First-principles data

According to PBE+D3(BJ), monoclinic AlGa3In4N8 [Pm] has a calculated largest energy gap near the Fermi level of 0.610 eV and a calculated ε(lowest unoccupied) − ε(highest occupied) of 0.610 eV.

At the HSE06@PBE level, a neutral S-on-Se antisite in Ge3SSeTe [Cm] (24-atom cell) shows a calculated largest energy gap near the Fermi level of 0.590 eV and a calculated ε(lowest unoccupied) − ε(highest occupied) of 0.590 eV.

At the HSE06@PBE level, a neutral Sn vacancy (site 1 of 4) in Sn4SSe7 [Pm] (24-atom cell) shows a calculated largest energy gap near the Fermi level of 0.912 eV and a calculated ε(lowest unoccupied) − ε(highest occupied) of 0.912 eV.

At the r²SCAN level, a neutral Ge vacancy (VGe) (site 1 of 5) in monoclinic SiGe [Cm] (simulation box of 30 atoms) shows a calculated largest energy gap near the Fermi level of 0.240 eV and a calculated ε(lowest unoccupied) − ε(highest occupied) of 0.000 eV. As measured, Si0.5Ge0.5 (alloy, amorphous) has an optical gap of 1.43 eV (film, hydrogenated a-Si,Ge:H, about 50 at.% Ge, magnetron sputtered, Tauc plot).

According to PBE+D3(BJ), a neutral Se vacancy (VSe) (3-fold site) in triclinic Sb2SeTe2 [P1] (simulation box of 30 atoms) has a calculated largest energy gap near the Fermi level of 0.206 eV and a calculated ε(lowest unoccupied) − ε(highest occupied) of 0.206 eV. Measurements on undoped Sb2SeTe2 (alloy, R-3m) find a band gap of 0.42 eV (98 K, FTIR).

At the HSE06 level, Nb substituting for Ti in HfTiS4 [P-3m1] (1 in 4) (remark: doubtful) shows a calculated largest energy gap near the Fermi level of 0.418 eV, a total spin magnetic moment of the cell of 1 μ_B and a largest local magnetic moment (spin contribution) of 0.441 μ_B.

According to LAK, WZ aluminum arsenide has a calculated largest energy gap near the Fermi level of 2.373 eV and a calculated ε(lowest unoccupied) − ε(highest occupied) of 2.373 eV. Experiment gives AlAs (F-43m) a band gap of 2.16 eV.

At the vdW-DF-cx level, Mg substituting for Ca in Ca2SiCO6 [R32] (1 in 8) shows a calculated largest energy gap near the Fermi level of 3.856 eV and a calculated ε(lowest unoccupied) − ε(highest occupied) of 3.856 eV.